{"compound": "LuAu4", "space_group": "I4/m", "method": "DFT (r2SCAN)", "resistivity at 300 K with current parallel to a [uOhm cm]": 11, "c-axis resistivity at 300 K [uOhm cm]": 11}
{"compound": "ScCu2", "space_group": "I4/mmm, #139", "method": "DFT (r2SCAN)", "resistivity at 300 K with current parallel to a [uOhm cm]": 12, "c-axis resistivity at 300 K [uOhm cm]": 15}
{"compound": "Ta3B4", "space_group": "Immm, #71", "method": "PBEsol + SOC", "resistivity at 300 K with current parallel to a [uOhm cm]": 9.0, "300 K resistivity in the b direction [uOhm cm]": 11, "c-axis resistivity at 300 K [uOhm cm]": 12}
{"compound": "Hf2Ge", "space_group": "I4/mcm, #140", "method": "DFT (r2SCAN)", "resistivity at 300 K with current parallel to a [uOhm cm]": 36, "c-axis resistivity at 300 K [uOhm cm]": 14, "measured": "resistivity 40 μΩ cm (polycrystal, 293 K, four-probe)"}
{"compound": "TiSb2", "space_group": "I4/mcm", "method": "DFT (r2SCAN)", "resistivity at 300 K with current parallel to a [uOhm cm]": 56, "c-axis resistivity at 300 K [uOhm cm]": 43}
{"compound": "Nb4VS8", "space_group": "P63/mmc", "method": "DFT-PBEsol", "resistivity at 300 K with current parallel to a [uOhm cm]": 64, "c-axis resistivity at 300 K [uOhm cm]": 150}
{"compound": "Ca2Ir2Cu", "space_group": "Immm", "method": "DFT (r2SCAN)", "resistivity at 300 K with current parallel to a [uOhm cm]": 34, "300 K resistivity in the b direction [uOhm cm]": 4.0, "c-axis resistivity at 300 K [uOhm cm]": 55}
{"compound": "Ca3Rh2Ga3", "space_group": "Pnma", "method": "DFT-PBEsol", "resistivity at 300 K with current parallel to a [uOhm cm]": 89, "300 K resistivity in the b direction [uOhm cm]": 150, "c-axis resistivity at 300 K [uOhm cm]": 210}
{"compound": "Ca2AgSi3", "space_group": "Fmmm, #69", "method": "DFT (r2SCAN)", "resistivity at 300 K with current parallel to a [uOhm cm]": 31, "300 K resistivity in the b direction [uOhm cm]": 74, "c-axis resistivity at 300 K [uOhm cm]": 54}
{"compound": "rhombohedral P", "method": "DFT (r2SCAN)", "resistivity at 300 K with current parallel to a [uOhm cm]": 38, "c-axis resistivity at 300 K [uOhm cm]": 43}
{"compound": "Ti3GeO", "space_group": "Cmcm", "method": "DFT (r2SCAN)", "resistivity at 300 K with current parallel to a [uOhm cm]": 41, "300 K resistivity in the b direction [uOhm cm]": 85, "c-axis resistivity at 300 K [uOhm cm]": 37}
{"compound": "LaNi2B2C", "space_group": "I4/mmm", "method": "DFT (r2SCAN)", "resistivity at 300 K with current parallel to a [uOhm cm]": 15, "c-axis resistivity at 300 K [uOhm cm]": 25}
{"compound": "Sr2PdPt2", "space_group": "Immm, #71", "method": "DFT (r2SCAN)", "resistivity at 300 K with current parallel to a [uOhm cm]": 18, "300 K resistivity in the b direction [uOhm cm]": 20, "c-axis resistivity at 300 K [uOhm cm]": 36}
{"compound": "eta-Ti3N2", "space_group": "R-3m, #166", "method": "DFT (r2SCAN)", "resistivity at 300 K with current parallel to a [uOhm cm]": 51, "c-axis resistivity at 300 K [uOhm cm]": 30}
{"compound": "ThRhSn", "space_group": "P-62m, #189", "method": "PBEsol + SOC", "resistivity at 300 K with current parallel to a [uOhm cm]": 69, "c-axis resistivity at 300 K [uOhm cm]": 27}
{"compound": "ScNiSi", "space_group": "Pnma", "method": "DFT (r2SCAN)", "resistivity at 300 K with current parallel to a [uOhm cm]": 54, "300 K resistivity in the b direction [uOhm cm]": 20, "c-axis resistivity at 300 K [uOhm cm]": 70}
{"compound": "D022 TiAl3", "space_group": "I4/mmm, #139", "method": "DFT (r2SCAN)", "resistivity at 300 K with current parallel to a [uOhm cm]": 9.3, "c-axis resistivity at 300 K [uOhm cm]": 10, "measured": "TiAl3 (I4/mmm): resistivity 20 μΩ cm (film, approximate value)"}
{"compound": "Mg3Ir", "space_group": "P63cm, #185", "method": "DFT (r2SCAN)", "resistivity at 300 K with current parallel to a [uOhm cm]": 12, "c-axis resistivity at 300 K [uOhm cm]": 13}
{"compound": "TbCd3", "space_group": "P63/mmc, #194", "method": "DFT (r2SCAN)", "resistivity at 300 K with current parallel to a [uOhm cm]": 30, "c-axis resistivity at 300 K [uOhm cm]": 25}
{"compound": "BaZn5", "space_group": "Cmcm", "method": "DFT (r2SCAN)", "resistivity at 300 K with current parallel to a [uOhm cm]": 47, "300 K resistivity in the b direction [uOhm cm]": 34, "c-axis resistivity at 300 K [uOhm cm]": 25}
{"compound": "MnNi5", "space_group": "Cmmm, #65", "method": "DFT-PBEsol", "resistivity at 300 K with current parallel to a [uOhm cm]": 5.0, "300 K resistivity in the b direction [uOhm cm]": 7.0, "c-axis resistivity at 300 K [uOhm cm]": 7.1}
{"compound": "Sc5SeS4", "space_group": "R-3m", "method": "DFT (r2SCAN)", "resistivity at 300 K with current parallel to a [uOhm cm]": 45, "c-axis resistivity at 300 K [uOhm cm]": 68}
{"compound": "SrNiGe2", "space_group": "Cmcm, #63", "method": "DFT (r2SCAN)", "resistivity at 300 K with current parallel to a [uOhm cm]": 26, "300 K resistivity in the b direction [uOhm cm]": 51, "c-axis resistivity at 300 K [uOhm cm]": 19}
{"compound": "YB", "space_group": "Cmcm", "method": "DFT (r2SCAN)", "resistivity at 300 K with current parallel to a [uOhm cm]": 36, "300 K resistivity in the b direction [uOhm cm]": 28, "c-axis resistivity at 300 K [uOhm cm]": 14}